Calculated properties

## Cs4Rb4TeSe3 [I4mm]
DFT (PBEsol) results
V/N: 46.6 Å³/atom

## RbKCs2Te4Se2 [#8]
r2SCAN meta-GGA results
V/N: 42.1 Å³/atom

## AgTa2F12 [#2]
rVV10 results
V/N: 14.7 Å³/atom
lab value: volume 14.84 Å³/atom (diffraction)

## SnPdS4 [#2]
HSE06+D3(BJ) results
V/N: 19.4 Å³/atom

## Na2LiBa3SbBi2 [#38]
BEEF-vdW results
V/N: 36.4 Å³/atom

## CrRh [P4/mmm]
DFT (PBEsol) results
V/N: 12.4 Å³/atom

## SrPt2InSb [P21/m]
PET-OMat-S (machine-learned potential) results
V/N: 23.8 Å³/atom

## MoCo3Si4 [R3]
PET-OMat-S (machine-learned potential) results
V/N: 12.1 Å³/atom

## BiAlO4 [#65]
r²SCAN+rVV10 results
V/N: 11.2 Å³/atom

## FeLaBaO4 [#107]
r2SCAN meta-GGA results
V/N: 14.7 Å³/atom

## MnY2MgB [#123]
r2SCAN meta-GGA results
V/N: 22.1 Å³/atom

## GaInBaO4 [#74]
r2SCAN meta-GGA results
V/N: 14.7 Å³/atom

## AlLa6Te2 [#189]
r²SCAN+D3(BJ)-ATM results
V/N: 32.0 Å³/atom

## Ag5Sn [C2/m]
DFT (PBEsol) results
V/N: 17.6 Å³/atom

## zircon (ZrSiO4)
DFT-LDA results
V/N: 10.7 Å³/atom
lab value: volume 10.99 Å³/atom (diffraction)

## Mo5Ta7W4 [#215]
EAM (force field) results
V/N: 16.6 Å³/atom

## RhTa2Zr2 [#139]
MACE-MPA-0 (machine-learned potential) results
V/N: 18.8 Å³/atom

## Al2Co3Mn [#123]
DFT (PBEsol) results
V/N: 11.2 Å³/atom

## Au2Ta [#65]
r2SCAN meta-GGA results
V/N: 17.1 Å³/atom

## Ti2CaBaO6 [#25]
DFT (PBEsol) results
V/N: 12.1 Å³/atom

## BiInO2 [#166]
DFT (PBEsol) results
V/N: 16.7 Å³/atom

## Hf4Zr4Ir4Co3Ni [P-43m]
HSE06 hybrid DFT results
remark: not the ground state
V/N: 17.2 Å³/atom

## double perovskite strontium copper tungstate
DFT (PBEsol) results
V/N: 12.2 Å³/atom
lab value: volume 12.32 Å³/atom (diffraction)

## Cu3CoTi4 [#107]
DFT (PBEsol) results
V/N: 13.6 Å³/atom